Computed values

r2SCAN+U+rVV10 gives FeRhO₆S (#21) a net magnetic moment μ of 0.0 Bohr magnetons per atom.

r2SCAN+U gives MnScThO5 (Pc) a maximum local magnetic moment of 3.35 μB, a spontaneous magnetization of 0.00 T and an energy gain of the FM state over the most stable alternative spin configuration of -3 meV per magnetic atom.

r2SCAN+U predicts that In₄Fe₃MnO₁₂ (#194) has a spin-spiral energy gain over the lowest collinear state of 10.8 meV per magnetic atom, a magnitude of the spin-spiral wave vector q of 358 ° per nm, a modulation period of the spiral spin structure of 10 Å and a spin-spiral turn angle between the closest neighbors that turn, measured from collinear alignment of 61 deg.

DFT-r2SCAN predicts that CoCrP (#189) has a maximum local magnetic moment of 2.67 μB, a spontaneous magnetization of 0.00 T, an absolute DOS spin polarization at EF of 0.00 % and an energy gain of the FM state over the most stable alternative spin configuration of -36 meV per magnetic atom.

DFT-r2SCAN gives Mn₃BaSe₄ (#179) a mean atomic volume of 28 Å^3/atom.

r2SCAN+rVV10 gives MoNbCo₂S₆ (#12) a maximum local magnetic moment of 2.12 μB, a spontaneous magnetization of 0.01 T, an absolute DOS spin polarization at EF of 13 % and an energy gain of the FM state over the most stable alternative spin configuration of -39 meV per magnetic atom.

DFT-r2SCAN gives CuRuFeMnTi₂ (#129) (remark: the magnetic order is undecided) a maximum local magnetic moment of 3.75 μB, a spontaneous magnetization of 0.04 T, an absolute DOS spin polarization at EF of 6 % and an energy gain of the FM state over the most stable alternative spin configuration of -93.1 meV per magnetic atom.

DFT-r2SCAN gives Co₄Nb₅Ge (#160) a maximum local magnetic moment of 1.71 μB, a spontaneous magnetization of 0.39 T, an absolute DOS spin polarization at EF of 75 % and an energy gain of the FM state over the most stable alternative spin configuration of 17 meV per magnetic atom.

DFT-r2SCAN predicts that In2B (C2/m) has a density ρ of 6.42 g cm⁻³, an energy of cohesion of 3.61 eV per atom and a density of states at the Fermi energy of 0.31 per eV per atom.

r2SCAN+rVV10 gives RhO₂H (#11) (without spin polarization) a mean atomic volume of 9 Å^3/atom.

DFT-r2SCAN gives ZnMn2S3 (Cmc21) a heat of formation of -1.1 eV per atom.

DFT-HSE06 predicts that SnAlIr₂Hf₂MgLi (#160) has a theoretical energy gap of 1.9 eV.

DFT-r2SCAN predicts that Co3In (Cmcm) has a density ρ of 8.16 g cm⁻³, a ΔE vs. competing phases of 100 meV/atom, an energy of cohesion of 4.05 eV per atom and a density of states at the Fermi energy of 0.69 per eV per atom.

DFT-r2SCAN gives GaYSrTe₄ (#62) a theoretical energy gap of 1.2 eV.

r2SCAN+rVV10 predicts that LaYHfSe5 (P21/c) has a mean atomic volume of 24 Å^3/atom.

r2SCAN+rVV10 predicts that AlPO4 (C2) has a density ρ of 2.10 g cm⁻³, a ΔE vs. competing phases of 37 meV/atom and an energy of cohesion of 5.97 eV per atom. When AlPO4 (P3121) is measured, the density is 2.57 g/cm³ (printed as specific gravity).

DFT-r2SCAN gives Be₄As₂Te (#137) a net magnetic moment μ of 0.0 Bohr magnetons per atom.

DFT-r2SCAN predicts that Mn₃MoC (#221) has a heat of formation of 0.2 eV per atom.

DFT-r2SCAN predicts that Al₂ZnS₄ (#155) has a shear modulus G of 12 GPa and an elastic modulus of 33 GPa.

r2SCAN+rVV10 gives WHgI₆ (#2) a density ρ of 5.83 g cm⁻³, a ΔE vs. competing phases of 34 meV/atom and an energy of cohesion of 2.41 eV per atom.

DFT-r2SCAN predicts that MnMoO4 (I41md) has a heat of formation of -2.1 eV per atom. As measured, MnMoO4 (C2/m) has a formation enthalpy of -284.8 kcal/mol (298 K, solution calorimetry).

r2SCAN+rVV10 gives SrInAlO4 (Pnma) a net magnetic moment μ of 0.0 Bohr magnetons per atom.

DFT-r2SCAN predicts that Ga₂SiO₅ (#14) has a net magnetic moment μ of 0.0 Bohr magnetons per atom.

DFT-r2SCAN predicts that GeIrO₃ (#6) has a density ρ of 10.09 g cm⁻³, a ΔE vs. competing phases of 83 meV/atom, an energy of cohesion of 5.20 eV per atom and a density of states at the Fermi energy of 0.25 per eV per atom.

DFT-r2SCAN predicts that spinel Hf₃N₄ has a mean atomic volume of 13 Å^3/atom. As measured, Hf3N4 (I-43d) has a volume of 10.75 Å³/atom (diffraction).

r2SCAN+rVV10 predicts that VCu₃S₃ (#136) has a maximum local magnetic moment of 1.17 μB, a spontaneous magnetization of 0.00 T, an absolute DOS spin polarization at EF of 0.00 % and an energy gain of the FM state over the most stable alternative spin configuration of -70 meV per magnetic atom.

DFT-HSE06 predicts that BiPO₄ (#198) has a theoretical energy gap of 6.1 eV. Measurements on BiPO4 (phase not stated) find a band gap of 3.85 eV.

DFT-r2SCAN predicts that CaBaGe (#62) has a mean atomic volume of 33 Å^3/atom.

DFT-r2SCAN predicts that Ni₂La₅ (#15) has a mean atomic volume of 29 Å^3/atom.

PBEsol+DMFT at 600 K with a fixed double counting, paramagnetic gives GaZn₃Ni₈Co₄ (#123) a DMFT mass enhancement of 2.60, a Sommerfeld coefficient γ per formula unit from DMFT of 228.3 mJ/(mol K²), a largest DMFT instantaneous on-site magnetic moment (z component) of 1.73 μB and a largest persistent on-site moment along one axis in the paramagnetic DMFT solution of 1.20 μB.

DFT-r2SCAN gives the (010) surface of Co3NiAlSi3 (P21) (no spin) an E_surf of 2.1 J/m^2.

r2SCAN+rVV10 gives PdAs₂S₄ (#14) a heat of formation of -0.2 eV per atom.